Calculations on Cd4SiS6 in Cc, No. 9 (+4.5% shear deformation between [010] and [001]) with PBEsol yield a mean distance to the nearest neighbour of 2.340 Å, a shortest distance from Si to its first shell of neighbours of 2.109 Å and a longest distance from Si to its first shell of neighbours of 2.144 Å.

With PET-OMAD-S+D3(BJ) (machine-learned potential), we obtain for Ga2ScAlO6 in P1 (+1.5% biaxial strain in the (100) plane) a volume of 10.7 Å³/atom.

Calculations on a 2D form of Sb2SeTe2 (uniaxially strained by -1.5% along a shortest lattice vector) with SevenNet-0 (machine-learned potential) yield an energy relative to the unstrained cell of 0.722 meV/atom and a uniaxial stress, positive in tension of -0.478 N/m.

With PET-OMat-S (machine-learned potential), we obtain for NiSe in P4_2/mmc, No. 131 a shear modulus (Hill average) of 16.91 GPa, a Young's modulus (Hill average) of 47.49 GPa, an elastic constant C11 of 122.0 GPa, an elastic constant C12 of 28.99 GPa, an elastic constant C13 of 81.65 GPa and an elastic constant C33 of 184.5 GPa.

With PBE, we obtain for ordered Mg0.5Zn0.5O in P3m1, No. 156 ((10-10) in-plane biaxial strain of -2%) a lattice constant c of 5.103 Å, a density of 4.199 g/cm³, a mean distance to the nearest neighbour of 1.983 Å, a shortest distance from Zn to its first shell of neighbours of 1.996 Å, a longest distance from Zn to its first shell of neighbours of 1.999 Å and a strain normal to the (10-10) plane of 2.026 %.

With SevenNet-l3i5 (machine-learned potential), we obtain for IrRh2NiAl4 in Pmm2, No. 25 a volume of 13.4 Å³/atom.

With PBE, we obtain for YNbMo2 in P2/m, No. 10 a formation energy of 0.33 eV/atom.

Measurements on Cu (Fm-3m) find a C44 of 75 GPa (cubic, single crystal, 298 K). With PBEsol, we obtain for face-centered cubic Cu an elastic constant C44 of 94.07 GPa.

Calculations on TlYS2 in R-3m with PET-OMAD-S (machine-learned potential) yield a volume of 25.0 Å³/atom.

With LDA, we obtain for NiSbTe4 in P2/m, No. 10 (uniaxially strained by +0.8% along [100]) a density of states within about 0.2 eV of the Fermi level of 0.589 states/eV per atom.

When InS (Pnnm) is measured, the volume is 23.29 Å³/atom (diffraction). Calculations on InS in I4/mcm with MACE-MPA-0 (machine-learned potential) yield a volume of 27.0 Å³/atom.

With PBE0@PBE, we obtain for K2PtSeS in Pmmm, No. 47 ((001) in-plane biaxial strain of -1.6%) a computed band gap of 2.78 eV.

Calculations on Ni2Si in Pnma, No. 62 (uniaxially strained by +0.5% along [001]) with PBEsol yield a longest distance from Ni to its first shell of neighbours of 2.683 Å and a mean transverse strain of -0.177 %.

With PET-OMat-S (machine-learned potential), we obtain for RuCo2NiSi8 in Cm (+2% uniaxial strain along [001]) an energy relative to the unstrained cell of -6.068 meV/atom and a uniaxial stress, positive in tension of -0.976 GPa.

Experimentally, Fe2As (P4/nmm) has a band gap of 0 eV (metallic, no gap). With LAK, we obtain for Fe2As in P4/nmm, No. 129 a computed band gap of 0.00 eV.

Calculations on In2GaAlO6 in Cm, No. 8 with r2SCAN yield a formation energy of -2.18 eV/atom.

With MACE-MPA-0 (machine-learned potential), we obtain for clinopyroxene CaCoSi2O6 (uniaxially strained by -2% along [010]) an energy relative to the unstrained cell of 1.635 meV/atom and a uniaxial stress, positive in tension of -2.229 GPa.

With GW (G₀W₀@PBE), we obtain for SrAl2ZrO6 in I-42m, No. 121 a computed smallest direct gap of 4.477 eV.

With LDA, we obtain for Ta2NbN3 in R32, No. 155 ((10-10) in-plane biaxial strain of +0.8%) a computed band gap of 0.00 eV.

Calculations on wurtzite BAs in P6_3mc, No. 186 with PBE yield an energy relative to the zinc blende structure of 9.63 meV/atom.

Calculations on TaMnB4 in P6_3mc, No. 186 (alternating spin-up and spin-down (0001) planes) with PBEsol yield a volume of 8.7 Å³/atom.

Calculations on CaCdS2O8 in Amm2, No. 38 with SevenNet-0 (machine-learned potential) yield a volume of 13.0 Å³/atom.

Calculations on Pb2TiNbO6 in P4/mmm, No. 123 (uniaxially strained by -1.5% along [110]) with PBEsol yield a volume of 12.6 Å³/atom.

With PBE, we obtain for BaSrZr2O6 in Amm2 a mean electron effective mass of 0.50 m_e.

With PBEsol, we obtain for Li2HfO3 in C2/m (+1% biaxial strain in the (001) plane) a volume of 10.7 Å³/atom.

Calculations on a 2D form of CoNiO4 (uniaxially strained by +2% along a shortest lattice vector) with r2SCAN yield an ionization energy of 8.26 eV.

With WC, we obtain for Mg4Se3Te in P3m1 a mean electron effective mass of 0.19 m_e.

Calculations on Y6ScAlN8 in C2/m with revPBE (remark: doubtful: the gap is so narrow that the bands may be inverted) yield a mean electron effective mass of 0.20 m_e.

Measurements on GdRh (CsCl type, Pm-3m) at ambient pressure find a = 3.443 Å. Calculations on CsCl-type GdRh (at 4 GPa) with PBE yield a lattice constant a of 3.423 Å, a density of 10.78 g/cm³, a mean distance to the nearest neighbour of 2.964 Å and a mean distance from the Gd site to its 8 nearest neighbours of 2.964 Å.

Calculations on ordered NiSe0.5S0.5 in P-6m2, No. 187 with vdW-DF-cx yield a computed band gap of 0.00 eV.

Calculations on SnGe2SiO8 in P2/m with PBEsol yield a shortest distance from Si to its first shell of neighbours of 1.783 Å and a longest distance from Si to its first shell of neighbours of 1.853 Å.

Calculations on LiAu in R-3m, No. 166 with PBEsol yield a volume of 15.4 Å³/atom.